Computed values

We ran PBE0@PBE on rhombohedral GeSiC$_{2}$ [R3m] (+2.4% equibiaxial strain in (0001)) and found that its calculated E$_{g}$ is 1.96 eV.

When D022 Al$_{3}$Nb ([110] axis strained uniaxially by +2%) is calculated with r²SCAN, the volume per atom is 16.0 Å3/atom.

We ran r²SCAN on ZrMo [Pm-3m] (on the lattice of TiMo) and found that its calculated E$_{g}$ is 0.00 eV.

We ran DFT-LDA on trigonal AlWN$_{2}$ [P3m1] and found that its D(E) averaged from about 0.2 eV below to about 0.2 eV above E$_{F}$ is 0.670 states/eV per atom and its average electron speed at the Fermi level is 2.443 10⁵ m/s.

Measurements on GaNb2C (P63/mmc) find a = 3.13, c = 13.56 Å (powder) and a density of 7.73 g/cm³ (theoretical density from lattice parameters). When GaNb$_{2}$C MAX phase is calculated with GGA-PBEsol, the cell parameter a is 3.118 angstrom, the unit-cell parameter c is 13.47 angstrom, the density ρ is 7.837 g/cm3 and the mean nearest-neighbour distance is 2.329 angstrom.

We ran r²SCAN on hexagonal CuCaN [P6$_{3}$/mmc] and found that its volume per atom is 13.2 Å3/atom.

We ran GGA-PBEsol on trigonal NbTaC [P3m1] and found that its D(E) averaged from about 0.2 eV below to about 0.2 eV above E$_{F}$ is 0.305 states/eV per atom, its average electron speed at the Fermi level is 3.448 10⁵ m/s, its shear modulus (VRH average) is 125.5 GPa, its E$_{VRH}$ is 323.2 GPa, its C11 is 463.7 GPa and its C12 is 159.0 GPa.

We ran TPSS on BaTe [Fm-3m] (on the lattice of PbTe) and found that its calculated E$_{g}$ is 1.05 eV.